Calculated properties

LaSb in P4/mmm by BEEF-vdW → ΔE_f -1.01 eV atom⁻¹; vs experiment: LaSb (Fm-3m): formation enthalpy -261.1 kJ/mol, or -1.353 eV/atom (300 K, direct-reaction isoperibol calorimetry)
SnHg₃S₄ in Pm-3m, No. 221 by LDA → ΔE_f -0.59 eV atom⁻¹
CoTi₂N₂ in I4/mmm, No. 139 by MACE-MPA-0 (machine-learned potential) → ΔE_f -1.32 eV atom⁻¹
Bi₄Pb₄Sr₃BaS₂ in Amm2, No. 38 by PBEsol → ΔE_f -0.58 eV atom⁻¹
Cd₂GeO₄ (cadmium orthogermanate) in I-42d, No. 122 by MACE-MPA-0 (machine-learned potential) → ΔE_f -1.50 eV atom⁻¹
Si₅Sn in Cmmm, No. 65 by RPA@r²SCAN (remark: doubtful: it includes the strain energy of another functional's geometry) → ΔE_f 0.67 eV atom⁻¹
Ti₃LiO₆ in Cm, No. 8 by r2SCAN → ΔE_f -3.20 eV atom⁻¹
VWS2Se2 in P-3m1 by r²SCAN+D3(BJ) → ΔE_f -0.89 eV atom⁻¹
La2Zn5Sn3 in P-4m2 by r²SCAN+SOC → ΔE_f -0.34 eV atom⁻¹
C14H10N4 in P-1 by SevenNet-l3i5+D3(BJ) (machine-learned potential) → ΔE_f 0.03 eV atom⁻¹
MnCd₃Te₄ in R3m, No. 160, spins ferromagnetic by PBEsol → ΔE_f -0.25 eV atom⁻¹
PtCa₈ in Fm-3m, No. 225 by TPSS (remark: doubtful: it includes the strain energy of another functional's geometry) → ΔE_f -0.23 eV atom⁻¹
TiMo2TaSi4 in Pmm2 by HSE06 (remark: doubtful: it includes the strain energy of another functional's geometry) → ΔE_f -0.34 eV atom⁻¹
ZnIn4P4S in R3m by PBEsol → ΔE_f -0.29 eV atom⁻¹
VSrS₃ in Cmc2₁, No. 36 by SevenNet-0 (machine-learned potential) → ΔE_f -1.29 eV atom⁻¹
Sn₂C in Fm-3m, No. 225 by WC → ΔE_f 1.33 eV atom⁻¹